BLYP run on Ta2VMo2 (#166) finished: mean density of states in a window of roughly ±0.2 eV centred on EF = 0.858 states/eV per atom
r²SCAN run on MgZn2SeTe2 (#156), under uniaxial strain of +2.4% in the [0001] direction finished: theoretical bandgap = 0.97 eV
PET-MAD-S 1.6 (machine-learned potential) run on SrSnSSe (#25) finished: formation energy from the elements = -1.43 eV atom⁻¹
GGA-PBEsol run on B2NP (#115), +0.8% biaxial strain parallel to (001) finished: atomic volume = 8.7 Å³ per atom
HSE run on MgPbSn2Te4 (#10) finished: theoretical bandgap = 0.21 eV
GGA-PBEsol run on Si2MoWO10 (#2) finished: Voigt–Reuss–Hill shear modulus = 51.23 GPa, Young's modulus E in the Hill approximation = 125.3 GPa, maximum zone-centre vibrational frequency of the computational cell = 1068 cm⁻¹, Poisson's ratio (Hill) = 0.223, polycrystalline P-wave velocity = 5.589 km s⁻¹, polycrystalline transverse sound velocity = 3.337 km s⁻¹
MACE-MPA-0 (machine-learned potential) run on YMnPb (#194), with the lattice vectors of ScMnPb finished: lowest zone-center optical phonon frequency (negative if imaginary) = 72.83 cm⁻¹
TASK run on wurtzite BN, under uniaxial strain of +1.2% in the [11-20] direction finished: theoretical bandgap = 6.29 eV; vs observed: unstrained BN (h-BN, P63/mmc): band gap = 5.97 eV (approximate)
HSE run on In3GaP3As (#8), ε_biax = +2.4% in the (001) plane, all other strains zero finished: lowest zone-center optical phonon frequency (negative if imaginary) = 58.00 cm⁻¹
HSE run on alpha-quartz SiO2 (#154), at 4.5 GPa finished: theoretical bandgap = 8.05 eV; vs observed: SiO2 (quartz, P3121) at ambient pressure: band gap = 9.0 eV (approximate)
HSE run on PdNiO2 (#166), -0.5% biaxial strain parallel to (0001) finished: atomic volume = 10.4 Å³ per atom
PET-MAD-S 1.6 (machine-learned potential) run on Zn3HgSe4 (Amm2) finished: maximum zone-centre vibrational frequency of the computational cell = 217.9 cm⁻¹, mixing enthalpy with respect to P42/mnm HgSe and P42/mnm ZnSe = 20.84 meV/atom
r²SCAN run on Mg4Te3Se (#215) finished: atomic volume = 31.7 Å³ per atom
r²SCAN+D3(BJ)-ATM+SOC run on Ag2CuAl3 (#156) finished: atomic volume = 15.3 Å³ per atom
rVV10 run on HgSbO2F (P21/m) finished: incompressibility = 46 GPa
r²SCAN+D3(BJ) run on HfVI6 (#12), +1.5% biaxial strain parallel to (0001) finished: theoretical bandgap = 1.45 eV
GGA-PBEsol run on Ga2Se2Te (#109), under uniaxial strain of +0.5% in the [001] direction (remark: without LO-TO splitting) finished: maximum zone-center phonon frequency (no LO-TO splitting) = 283 cm⁻¹
PET-MAD-S 1.6 (machine-learned potential) run on Zn4Mg2Se4TeS (Cm) finished: atomic volume = 24.4 Å³ per atom
r²SCAN50 run on Cd5Hg3S8 (#156), ε_biax = -3% in the (0001) plane, all other strains zero finished: theoretical bandgap = 3.77 eV
GGA-PBEsol run on AuGeAs2 (#12), +0.75% biaxial strain parallel to (010) finished: lowest zone-center optical phonon frequency (negative if imaginary) = 50.88 cm⁻¹
optB88-vdW run on SrV2O6 (#12) finished: atomic volume = 13.2 Å³ per atom; vs observed: SrV2O6 (Pnma): volume = 12.49 Å³/atom (diffraction)
TPSS run on InAlTe3 (#155) finished: mean density of states in a window of roughly ±0.2 eV centred on EF = 0.096 states/eV per atom
GGA-PBEsol run on NaLiSc2Te4 (#82) finished: formation energy from the elements = -0.94 eV atom⁻¹
rVV10 run on Te4Sb3AsCl4 (#8), -1% biaxial strain parallel to (001) finished: lowest zone-center optical phonon frequency (negative if imaginary) = 37.88 cm⁻¹
GGA-PBEsol run on TiZr5 (#12) finished: theoretical bandgap = 0.00 eV
PET-OMat-S (machine-learned potential) run on Ti2CuAl3 (#6) (remark: without LO-TO splitting) finished: maximum zone-center phonon frequency (no LO-TO splitting) = 359 cm⁻¹
DD-r²SCANH run on zircon-type LuVO4, under uniaxial strain of +2.4% in the [001] direction finished: theoretical bandgap = 5.37 eV; vs observed: unstrained LuVO4 (I41/amd): band gap = 3.79 eV (normal-incidence reflectance maximum)
GGA-PBEsol run on Ba5Au2O8 (#139) (remark: without LO-TO splitting) finished: maximum zone-center phonon frequency (no LO-TO splitting) = 557 cm⁻¹
PET-MAD-S 1.6 (machine-learned potential) run on BaRh3B2 (P6/mmm) finished: atomic volume = 14.1 Å³ per atom
MS-B86bl run on Mg2ScPd2 (#12), under uniaxial strain of -0.8% in the [001] direction finished: mean density of states in a window of roughly ±0.2 eV centred on EF = 0.487 states/eV per atom, strain-induced change in total energy = 0.397 meV/atom, uniaxial tensile stress (negative in compression) = -0.307 GPa
HSE run on Ba2CuAgCd2S5 (#8), +1.5% biaxial strain parallel to (001) finished: distance from Cu to its farthest first-shell neighbor = 2.340 Å, out-of-plane strain normal to (001) = -1.661 %
PET-OMAD-S (machine-learned potential) run on B2CS (#122) finished: incompressibility = 214 GPa